{"formula": "F6HfV", "sg": "Fm-3m", "xc": "r2SCAN", "cell parameter a [Å]": 8.124, "D_calc [g/cm3]": 4.255, "avg. NN distance r_NN [Å]": 2.008, "experimental value": "a = 8.042 Å (diffraction)"}
{"formula": "AlRh2W", "sg": "P4/mmm", "xc": "PET-OMAD-S (machine-learned potential)", "remark": "without LO-TO splitting", "highest optical phonon frequency at Γ [cm⁻¹]": 336}
{"formula": "CaMgO6Pt2", "sg": "R3", "xc": "r2SCAN", "static dielectric constant κ": 13.6}
{"formula": "MnSn4", "sg": "Im-3m", "xc": "r2SCAN", "E_f [eV atom⁻¹]": 0.07}
{"formula": "AlAsB5Sb5", "sg": "Pm", "xc": "HISS", "calculated band gap E_g [eV]": 1.39}
{"formula": "ZnO", "sg": "R3m", "xc": "r2SCAN", "calculated band gap E_g [eV]": 1.18, "experimental value": "ZnO (wurtzite, P63mc): band gap = 3.37 eV (bulk)"}
{"formula": "CuNiTi", "sg": "I4mm", "xc": "r²SCAN-L", "DOS near E_F (about ±0.2 eV) [states/eV per atom]": 0.465, "Fermi velocity averaged over the Fermi surface [10⁵ m/s]": 3.579}
{"formula": "PdPt2Te6", "sg": "R-3", "xc": "PET-OMAD-S (machine-learned potential)", "mean atomic volume [Å³/atom]": 24.0}
{"formula": "In2SSnTe2", "sg": "P3m1", "xc": "SG4", "calculated band gap E_g [eV]": 0.00}
{"formula": "BaSrBiVO6", "sg": "R3", "xc": "PET-OMat-S (machine-learned potential)", "softest optical mode frequency at q = 0 (negative if unstable) [cm⁻¹]": 94.84}
{"formula": "BrCl2K", "sg": "R-3m", "xc": "PBE0", "softest optical mode frequency at q = 0 (negative if unstable) [cm⁻¹]": 39.80}
{"formula": "CaGaN3Sr2", "sg": "P4/mmm", "case": "+1.8% shear strain between [110] and [001]", "xc": "r2SCAN", "remark": "doubtful", "softest optical mode frequency at q = 0 (negative if unstable) [cm⁻¹]": 47.10}
{"formula": "AlC2Ti", "sg": "P4/mmm", "xc": "HSE06", "mean atomic volume [Å³/atom]": 9.9}
{"formula": "LaPSeSr", "sg": "R3m", "case": "+0.8% biaxial strain in the (0001) plane", "xc": "r2SCAN", "(0001) out-of-plane strain [%]": -0.632}
{"formula": "L21 AlCo2Mn", "xc": "HSE06", "calculated band gap E_g [eV]": 0.00}
{"formula": "KCdF2Br", "sg": "P4/mmm", "xc": "HSE06", "E_f [eV atom⁻¹]": -2.09}